Calculated properties

orthorhombic ordered Hf0.25Zr0.25Ti0.5O2 (space group Pmmm) by r2SCAN => calculated band gap 2.27 eV
InSc2AlN4 (space group P-4m2), +1.5% biaxial strain in the (001) plane by PET-MAD-S 1.6+D3(BJ) (machine-learned potential) => mean atomic volume 13.6 Å3/atom
hexagonal Ag2V3S6Te (space group P-62m), uniaxial [1-100] strain of +1.2% by PBEsol => mean atomic volume 17.1 Å3/atom [measured: unstrained Ag2V3S6Te (P-62m): volume 17.74 Å³/atom (293 K, diffraction)]
ScFeRh (space group Imma), +1.5% biaxial strain in the (001) plane by PET-OMat-S (machine-learned potential) => strain energy per atom 3.465 meV per atom, direction-averaged in-plane stress σ_ip (positive for tension) 2.398 GPa
trigonal zirconium disulfide (space group P-3m1) by LDA => lowest optical phonon frequency at Γ (imaginary shown as negative) 164.8 cm^-1
cubic SnPb3Te4 (space group Pm-3m) by PBEsol (remark: doubtful) => isotropic aggregate V_P 3.248 km/s, polycrystalline shear wave velocity 1.889 km/s, Debye temperature from elastic wave velocities 195.3 K
trigonal In2AlSb2As (space group P3m1), +2.4% (0001) biaxial strain by WC => calculated band gap 0.00 eV
tetragonal ordered Sn0.2Ge0.8Te (space group I4/mmm) by PBE => a 4.318 Å, lattice constant c 30.50 Å, volumetric mass density 6.115 g/cm3, mean nearest-neighbour (NN) spacing 2.978 Å, minimum distance from Te to its nearest neighbors 2.945 Å, maximum distance from Te to its first-shell neighbors 3.158 Å
BN (space group P-6m2), +0.75% shear strain between [1-100] and [0001] by vdW-DF-cx (remark: doubtful: differences from other cells or methods may come from unequal k-meshes, smearings or other settings) => lowest optical phonon frequency at Γ (imaginary shown as negative) 55.05 cm^-1
monoclinic ordered Sn0.5Ge2Si0.5N4 (space group C2/m) by HSE06@PBE => calculated lowest direct band-gap energy E_dir 2.389 eV
cubic MgAgZnSn (space group F-43m) by revPBE+D3(BJ) => DOS within ~0.2 eV of E_F 0.455 states/eV per atom, average v_F 10.45 10⁵ m/s
cubic rubidium lead iodide (space group Pm-3m), 2 GPa by PBE => mean atomic volume 47.1 Å3/atom